Ca2SnO4 (Pbam): theory against experiment

Volume. Calculations give 12.96 Å³/atom with vdW-DF3-opt1, 12.93 Å³/atom with PBEsol, 12.6 Å³/atom with LDA, 13.02 Å³/atom with r2SCAN, 13 Å³/atom with PBE0, 13.18 Å³/atom with vdW-DF-cx, 13.16 Å³/atom with rigid-ion Morse (force field), 13.43 Å³/atom with PBE, 13.15 Å³/atom with CHGNet 0.3.0+D3(BJ) (machine-learned potential), 13.5 Å³/atom with SevenNet-0 (machine-learned potential), 12.87 Å³/atom with r2SCAN+D3(BJ), 13.01 Å³/atom with HSE06, 13.37 Å³/atom with PBE+D3 and 12.91 Å³/atom with r2SCAN+D3(BJ)-ATM. In the lab it is 13.02 Å³/atom (diffraction).

Bulk modulus. Calculations give 116.8 GPa with PBE, 136 GPa with r2SCAN+rVV10, 118.5 GPa with MACE-MPA-0 (machine-learned potential), 132 GPa with r2SCAN and 127 GPa with PBEsol. In the lab it is 125 GPa (orthorhombic Pb2PtO4-type, 300 K, high-pressure synchrotron powder XRD).

Band gap. Calculations give 2.81 eV with LDA, 5.25 eV with GW (G0W0@HSE06), 2.99 eV with PW91, 3.48 eV with r2SCAN+D3(BJ), 4.79 eV with mBJ, 5.27 eV with PBE0, 2.88 eV with PBEsol, 2.69 eV with PBEsol+D3, 3.52 eV with r2SCAN, 2.75 eV with PBE, 4.50 eV with HSE06, 3.57 eV with r2SCAN+D3(BJ)-ATM, 2.93 eV with SG4 and 5.17 eV with GW (G0W0@r2SCAN). In the lab it is 5.05 eV.